We ran DFT (PBE) on K$_3$BrI$_2$ in P$\bar{3}$m1 and found that its calculated band gap is 3.80 eV.

When AlF3 (R-3c) is measured, the band gap is 11.0 eV (approximate value). When cubic AlF$_3$ is calculated with HSE06@PBE, the calculated band gap is 10.00 eV.

When InGaAlSb$_3$ in Imm2 is calculated with DFT (PBEsol), the calculated band gap is 0.19 eV.

When Sn$_2$GeSi$_3$N$_8$ in C2 (+0.8% biaxial strain parallel to (001)) is calculated with PBEsol+D3, the calculated band gap is 1.63 eV.

Measurements on MgGeN2 (Pna21) find a band gap of 4.28 eV (film, optical transmittance). When MgGeN$_2$ in P3m1 is calculated with HSEsol, the calculated band gap is 1.23 eV.

We ran GW (G0W0 from PBE) on MoSeTe in P$\bar{6}$m2 (+1% biaxial strain parallel to (0001)) and found that its calculated band gap is 0.86 eV.

We ran MS2 on NbZn2 in Fd-3m and found that its calculated band gap is 0.00 eV.

We ran DFT (PBEsol) on Al3InN4 in Pm-3m and found that its calculated band gap is 2.10 eV.